DFT results

Formula & Space group & Case & experiment & Method & Remark & Result \\
\hline
trigonal AgRuF6 & P-31c & - & - & r²SCAN & - & atomic volume 14.7 Å³/atom \\
orthorhombic In3AgAu2Y2Ca & Amm2 & - & - & HSE & - & density of electronic states g(E) within roughly 0.4 eV on either side of the Fermi level 0.385 states/eV per atom \\
tetragonal GeBr4 & I-42m & 3 GPa & GeBr4 (P21/c) at ambient pressure: volume = 34.68 Å³/atom (93 K, diffraction) & MACE-MPA-0+D3(BJ) (machine-learned potential) & - & atomic volume 29.4 Å³/atom \\
μ-Co7Nb6 & - & ε_[0001] = +1%, uniaxial & - & r²SCAN & - & net magnetization 0.67 μB per atom \\
orthorhombic NdGeSi & Cmcm & - & - & HISS & - & net magnetization 1.04 μB per atom \\
MnAl2Ga & P63/mmc & spins up-down-up-down & - & WC & - & density of electronic states g(E) within roughly 0.4 eV on either side of the Fermi level 0.716 states/eV per atom; highest spin moment of any atom 1.390 Bohr magnetons \\
β-GaSe & P63/mmc & ε_[0001] = +1%, uniaxial & unstrained GaSe (phase not stated): refractive index = 3 (at 514 nm) & B3LYP & - & absorption edge at α = 10 μm⁻¹ 3.857 eV; reflectance R at λ = 589 nm 21.79 %; index of refraction n for 589 nm light 2.751; extinction coefficient k at 589 nm 0.000; index of refraction n for 193 nm light 1.990; extinction coefficient k at 193 nm 2.112 \\
orthorhombic SnAuScS4 & Imma & - & - & TM & doubtful: the gap is so narrow that the bands may be crossed or inverted & calculated minimum direct band gap 0.087 eV \\